HSE06 run on A15 NiV3 finished: average volume per atom = 12.3 Å³/atom
LDA run on AgAlBaGe2 (No. 119), on the lattice of BaMgAgGe2 finished: average DOS within approximately ±0.2 eV of the Fermi level = 0.441 states/eV per atom
PBEsol run on Ga2In3As5 (No. 160) finished: min. optical phonon freq. at Γ (imag. as negative) = 32.85 cm-1
LDA run on ZnMgO2 (No. 164) finished: calculated minimum direct band gap = 2.359 eV; vs measured: ZnMgO2 (alloy, P63mc): band gap = 4.5 eV (film)
r2SCAN run on α-WP2 finished: theoretical density = 9.252 g cm⁻³, avg. NN distance rNN = 2.384 Å, lattice parameter a = 8.481 Å, lattice parameter b = 3.192 Å, c-axis length = 7.472 Å, angle between the a and c axes of the conventional cell = 119.3 degrees; vs measured: density = 9.3 g/cm³ (α), a = 8.49, b = 3.162, c = 7.456 Å (alpha, monoclinic OsGe2-type, single crystal, single-crystal X-ray diffraction, on the paper's own axes)
PBEsol run on ScSbO4 (No. 12) (remark: without LO-TO splitting) finished: highest-frequency Γ mode without LO–TO splitting = 838 cm-1
r2SCAN run on ZnCaBr2 (No. 166) finished: mh* (harmonic average over directions) = 1.211 mₑ
optB88-vdW run on CuLuO2 (No. 194) finished: min. optical phonon freq. at Γ (imag. as negative) = 37.78 cm-1